{"formula": "P2Se5", "sg": "Fdd2, no. 43", "xc": "GGA-PBEsol", "remark": "doubtful", "m_h* (harmonic average over directions) [m0]": 1.580}
{"formula": "Mg6In2N", "sg": "Fm-3m, no. 225", "xc": "HSEsol", "remark": "doubtful", "average DOS within approximately ±0.2 eV of the Fermi level [states/eV per atom]": 0.356}
{"formula": "chalcopyrite MgSiN2", "case": "external pressure of 5 GPa", "measured": "MgSiN2 (Pna21): smallest direct gap 6.35 eV (film, optical transmittance)", "xc": "HSE", "computed smallest valence-to-conduction band gap at the same k-point [eV]": 5.032}
{"formula": "Ge2BiGaSe5", "sg": "Cm", "case": "on the lattice of Ge2BiSbSe5", "xc": "HSE", "computed VBM–CBM gap [eV]": 1.11}
{"formula": "Rb2Li2SiO4", "sg": "C2/m, no. 12", "xc": "GGA-PBEsol", "lowest q = 0 optical phonon frequency ν_opt (minus sign if imaginary) [1/cm]": -221.6, "average ε_∞": 3.491, "long-wavelength index of refraction (isotropic average)": 1.868}
{"formula": "Cs4H4TeSSe2", "sg": "Cm", "xc": "optB88-vdW", "remark": "doubtful: it relaxed to a cell whose proportions differ from the given one's by over 8%", "computed VBM–CBM gap [eV]": 2.43}
{"formula": "In4SiGe3P4", "sg": "Cm", "xc": "r²SCAN", "m_h* (harmonic average over directions) [m0]": 0.132}
{"formula": "CuAgSn", "sg": "R-3m, no. 166", "xc": "HSE03", "atomic volume [Å^3/atom]": 19.7}
{"formula": "Ga3AlBi3N", "sg": "Pmm2, no. 25", "xc": "HSE", "atomic volume [Å^3/atom]": 23.9}
{"formula": "Cd2SnGeP4", "sg": "I-4", "xc": "LDA", "remark": "doubtful: it includes the strain energy of another functional's geometry", "heat of formation [eV atom⁻¹]": -0.08}
{"formula": "Fr2MoAgI6", "sg": "Fm-3m", "xc": "GGA-PBEsol", "arithmetic mean of the Voigt and Reuss shear moduli [GPa]": 9.86, "polycrystalline Young's modulus (Hill) [GPa]": 26.24, "single-crystal elastic constant C11 [GPa]": 39.58, "single-crystal elastic constant C12 [GPa]": 19.03, "single-crystal elastic constant C44 [GPa]": 9.59, "largest local spin magnetic moment μ_spin [μB]": 2.371}
{"formula": "NbMnPt2", "sg": "I4/mmm, no. 139", "xc": "GGA-PBEsol", "remark": "not the ground state", "heat of formation [eV atom⁻¹]": -0.54}